| formula | space group | case | method | remark | volume [Å³/atom] | measured |
|---|---|---|---|---|---|---|
| Cu3AsSe4 | P-43m, no. 215 | at 1.5 GPa | DFT-HSE06 | - | 21.1 | - |
| Ti2Rh2Co3Ni | Fmmm, no. 69 | -1.2% uniaxial strain along [001] | DFT-PBEsol | - | 11.9 | - |
| MoPd6Al | P4/mmm, no. 123 | - | DFT-r2SCAN | - | 14.7 | - |
| BrF5 (bromine(V) fluoride) | Cmc21, no. 36 | - | rVV10 | doubtful: it relaxed to a cell whose proportions differ from the given one's by over 8% | 14.9 | - |
| SrCd2O3 | Cmmm | - | vdW-DF3-opt1 | - | 16.0 | - |
| MgZnO2 | P3m1 | - | AM05 | - | 11.9 | - |
| Ti2Sn2Te3SSe4 | P1 | - | DFT-r2SCAN | - | 33.1 | - |
| KAuCl2 | C2/m, no. 12 | - | optB88-vdW | - | 36.5 | - |
| antiperovskite Mg3NAs | Pm-3m, no. 221 | at 10 GPa | DFT (LDA) | - | 13.2 | - |
| Ga2AlBN4 | P-42m, no. 111 | - | DFT-PBEsol | - | 9.6 | - |
| Co3Ir | P-6m2, no. 187 | - | DFT-PBEsol | - | 11.6 | - |
| zinc-blende gallium mononitride | - | -3% biaxial strain in the (110) plane | DFT-PBEsol | - | 10.9 | unstrained GaN (P63mc): volume = 11.52 Å³/atom (diffraction) |
| Ta8SiGe3 | P422, no. 89 | - | TM | - | 16.4 | - |
| Hf2RuNi | P4/mmm, no. 123 | - | PET-OMat-S (machine-learned potential) | - | 16.6 | - |
| Na2H2I3Br | Fmm2 | - | PET-OMat-S (machine-learned potential) | - | 29.6 | - |
| Ga2SnTe | I-42d, no. 122 | - | DFT (LDA) | - | 28.6 | - |